Simulation summary

HSE gives Co2WMoO8 (P2) a calculated VBM–CBM gap of 2.6 eV.

LDA+SOC gives purple gold (AuAl2) a calculated VBM–CBM gap of 0.0 eV. In experiments on it, the band gap is 0 eV (a metal, no gap).

LDA gives LaNdO3 (P3m1, no. 156) (biaxially strained by +0.8% in the (0001) plane) a calculated VBM–CBM gap of 0.0 eV.

HSEsol predicts that W2MoSi6 (C222) (-3.6% biaxial strain in the (010) plane, other dimensions held) has a calculated VBM–CBM gap of 0.2 eV.

LDA predicts that ScAgC2 (P4/nmm, no. 129) has a calculated VBM–CBM gap of 0.0 eV.

GGA-PBEsol predicts that ThCdSe3 (Cmcm, no. 63) has a calculated VBM–CBM gap of 0.8 eV.

HSE predicts that YAlN2 (P3m1, no. 156) has a calculated VBM–CBM gap of 2.9 eV.

HSE06@PBE predicts that KTaO3 (Pnma) has a calculated VBM–CBM gap of 3.5 eV. Measurements on KTaO3 (perovskite) find a band gap of 3.5 eV (indirect).

GGA-PBE gives Ga2AlSb3 (I-4m2, no. 119) a calculated VBM–CBM gap of 0.2 eV.

PW91 predicts that Cd4PTe2Br (Pmm2, no. 25) (under uniaxial strain of +1.6% in the [100] direction) has a calculated VBM–CBM gap of 0.3 eV.

GW (G₀W₀@PBE) gives ScTaO4 (Cmmm, no. 65) a calculated VBM–CBM gap of 4.0 eV.

LDA gives Ba2ScTaO6 (P4/mmm, no. 123) a calculated VBM–CBM gap of 1.0 eV. As measured, Ba2ScTaO6 (Fm-3m) has a band gap of 4.66 eV (powder, diffuse reflectance).